tetragonal Ba5CaMg4 (101) surface [P4/mmm], thickness t = 4.2 Å by DFT-HSE06 -> calculated electronic band gap 0.00 eV
cubic Co4GaSe8 (001) surface [F-43m], thickness t = 15.0 Å by vdW-DF3-opt1 -> calculated electronic band gap 0.00 eV
MgTl2SiTe4 [I-42m] by DFT-r2SCAN -> calculated electronic band gap 1.00 eV
tetragonal AlCu2Ni [I-4m2] by DFT-HSE06 -> calculated electronic band gap 0.00 eV
orthorhombic Mo2Ni3P3W [Amm2] by DFT-HSE06 -> calculated electronic band gap 0.00 eV
orthorhombic HfSr2Te4 (010) surface [Pbam], thickness t = 6.6 Å by DFT-HSE06 -> calculated electronic band gap 1.29 eV
In2SiS [P-4m2] by DFT-r2SCAN -> calculated electronic band gap 0.49 eV
orthorhombic AgCs2CuO4 (010) surface [Amm2], thickness t = 5.2 Å by HISS -> calculated electronic band gap 3.69 eV
rhombohedral Au4CaIn2Mg (11-20) surface [R-3m], thickness t = 11.9 Å by DFT-HSE06 -> calculated electronic band gap 0.00 eV
monoclinic Al3GaP2Sb2 [Cm] by DFT-HSE06 -> calculated electronic band gap 1.06 eV
rhombohedral Pb4Se4SnTe (11-20) surface [R-3m], thickness t = 8.7 Å by DFT-HSE06 -> calculated electronic band gap 1.42 eV [observed: bulk Pb4Se4SnTe (alloy, Fm-3m): band gap = 0.14 eV (300 K, handbook value)]
BaLaAgS3 [P21/m], (010) surface, 8.5 Å film by DFT-HSE06 -> calculated electronic band gap 2.75 eV